DFT results

compound & space group & system & measured & functional & remark & result \\
\hline
ScHfIrCo & F-43m & - & - & r2SCAN meta-GGA & - & density of states within about 0.4 eV of the Fermi level 0.329 states/eV per atom; spin polarisation near the Fermi level 60.08 %; largest spin moment on one atom 1.440 μB \\
tetragonal TiSrO$_3$ & I4/mcm & Ag$_{Ti}$ defect, 1 of 8 replaced & undoped TiSrO3 (perovskite, I4/mcm): band gap 3.26 eV (single crystal, 3 K, optical absorption) & DFT (PBEsol) & - & computed widest gap near the Fermi level 0.756 eV; computed gap between filled and empty levels 0.000 eV \\
Al$_3$CuRu(110) surface & I4mm & film 8.8 angstroms in thickness & - & MVS & doubtful & density of states within about 0.2 eV of the Fermi level 0.344 states/eV per atom \\
Al$_2$Sc$_6$O(111) surface & Fm-3m & film 10.1 angstroms in thickness & - & SevenNet-0 (machine-learned potential) & - & surface energy 1.18 J/m2 \\
CuRu(11-20) surface & P-6m2 & film 5.2 angstroms in thickness & - & DFT (PBEsol) & - & density of states within about 0.2 eV of the Fermi level 1.299 states/eV per atom \\
SrSi2-type BaSi$_2$ & - & In$_{Si}$ defect, 1 of 16 replaced & - & r2SCAN meta-GGA & doubtful & substitution energy 0.12 eV \\
TiCuTlTe$_3$ & P-1 & Tl$_{Te}^{×}$ defect (next to 3 Ti), relative to the pure elements, supercell of 36 atoms & - & HSE06 hybrid DFT & doubtful: it includes the strain energy of another functional's geometry & defect formation energy 2.09 eV \\
VRb$_2$F$_4$ & I4/mmm & Va$_{F}^{×}$ defect (next to 2 V), 28-site supercell & - & r2SCAN meta-GGA & doubtful & computed gap between filled and empty levels 0.815 eV \\
CoZrMg(110) surface & Cmcm & film 12.4 angstroms in thickness & - & HSE06 hybrid DFT & - & computed band gap 0.00 eV \\
NbZrSb & Pnma & Va$_{Nb}^{×}$ defect, relative to the pure elements, supercell of 24 atoms & - & DFT (PBEsol) & - & defect formation energy 1.28 eV \\
chalcopyrite ZnSiSb$_2$ & - & As$_{Sb}$ defect, 1 of 32 replaced & - & HSE06 hybrid DFT & - & substitution energy -0.37 eV \\
stannite ZnCu$_2$GeS$_4$ & - & Ir$_{Cu}$ defect, 1 of 8 replaced & - & r2SCAN meta-GGA & doubtful: the moment doesn't fit the electron count, so bands are partly filled on this k-mesh & net spin moment of the cell 1.113 μB; largest spin moment on one atom 0.505 μB \\
RuZr$_4$N$_2$ & Cmcm & Hf$_{Zr}$ defect (next to 2 N and 2 Ru), 1 of 16 replaced & - & HSE06 hybrid DFT & - & substitution energy 0.01 eV \\
CrTa$_3$ & P4/mmm & B$_{i}^{×}$ defect, 32-atom supercell, Cr-rich conditions & - & vdW-DF2 & doubtful: it includes the strain energy of another functional's geometry & defect formation energy 0.59 eV \\
LaBaO & P4/nmm & C$_{O}$ defect, 1 of 8 replaced & - & r2SCAN meta-GGA & - & lattice constant a 4.255 Å; lattice constant c 13.71 Å; mean distance from the doped site to its 4 nearest neighbours 2.373 Å; change in volume per atom 2.482 % \\
MnSbTe & - & Va$_{Sb}^{×}$ defect in a sheet, 36-site supercell & - & r2SCAN meta-GGA & - & density of states within about 0.4 eV of the Fermi level 0.341 states/eV per atom; spin polarisation near the Fermi level 22.22 %; net spin moment of the cell 37.74 μB; largest spin moment on one atom 3.987 μB \\
W3ReSSe7 & P1 & Mo substituting for W (next to 2 S and 4 Se), 1 in 6 & - & r2SCAN+D3(BJ) & doubtful: the cells may differ in a second way, such as a distortion that only some of them made, so their differences needn't come from the stated change & lattice constant a 3.270 Å; lattice constant b 5.666 Å; lattice constant c 13.48 Å; change in volume per atom 0.196 % \\
AuIrRhRuMg$_4$ & P2/m & - & - & PET-OMAD-S (machine-learned potential) & - & transverse speed of sound in a polycrystal 2.507 km/s; elastic Debye temperature 337.3 K \\
Cs5Nb2S4Cl9 & Immm & W substituting for Nb, 1 in 4 & - & HSE06 hybrid DFT & - & lattice constant a 7.433 Å; lattice constant b 10.46 Å; lattice constant c 16.52 Å; mean distance from the doped site to its 9 nearest neighbours 2.528 Å; change in volume per atom -0.600 % \\
wolframite-type InVO4 & P2/c & Sb substituting for In, 1 in 4 & - & HSE06 hybrid DFT & - & substitution energy 1.58 eV \\
PtPdCu2 & Fm-3m & (110) surface, 10.5 Å film & - & MGGAC & - & work function 5.29 eV \\
PdSrP(001) surface & P2$_1$3 & film 6.4 angstroms in thickness & - & HSE06 hybrid DFT & - & computed band gap 0.00 eV \\
Nb$_2$TaSc$_3$C$_6$(010) surface & C2/m & film 4.8 angstroms in thickness & - & HSE06 hybrid DFT & - & computed band gap 0.00 eV \\
alpha-PbO2-type SnO$_2$ & - & Mn$_{Sn}$ defect, doped with 12.5% manganese & SnO2 (Pbcn): band gap 3.74 eV (film, optical transmission) & DFT (PBEsol) & - & computed widest gap near the Fermi level 1.199 eV; computed gap between filled and empty levels 1.199 eV \\
ZrSe$_2$ & R-3m & sheet, N = 4 layers & ZrSe2 (P-3m1): electron affinity 5.02 eV ((001) face, photoemission threshold minus known band gap) & r2SCAN+D3(BJ)-ATM & - & electron affinity 5.30 eV \\
FeNi$_3$(11-20) surface & R-3m & film 6.2 angstroms in thickness & - & HSE12s & doubtful: the run may have ended in a false, metastable or unconverged electronic or spin state & work function 3.86 eV \\
Ga$_3$In$_2$As$_4$Sb & I-4m2 & Li$_{i}^{×}$ defect, relative to the pure elements, supercell of 30 atoms & - & r2SCAN meta-GGA & - & defect formation energy 0.12 eV \\
PbLiRbCl$_6$ & P312 & Cl$_{i}^{×}$ defect, 27-site supercell & - & DFT (PBEsol) & - & net spin moment of the cell 1 μB; largest spin moment on one atom 0.205 μB \\
Ni$_3$CoFe(110) surface & Cmcm & film 13.8 angstroms in thickness & - & DFT (PBEsol) & - & density of states within about 0.2 eV of the Fermi level 1.034 states/eV per atom; spin polarisation near the Fermi level -69.29 %; largest spin moment on one atom 2.878 μB \\
Y$_2$Se$_3$(010) surface & C2/c & film 12.0 angstroms in thickness & - & HSE06 hybrid DFT & - & mean distance to the nearest neighbour 2.750 Å; distance between the film's outermost nuclei 10.11 Å; shortest distance between two atoms 2.682 Å \\
BiKSTe(11-20) surface & R3m & film 6.4 angstroms in thickness & - & HSE06 hybrid DFT & - & surface energy 0.39 J/m2 \\
Sn$_2$Pd$_9$V & P4/mmm & Si$_{Sn}$ defect, 1 of 4 replaced & - & DFT (PBEsol) & - & substitution energy 0.46 eV \\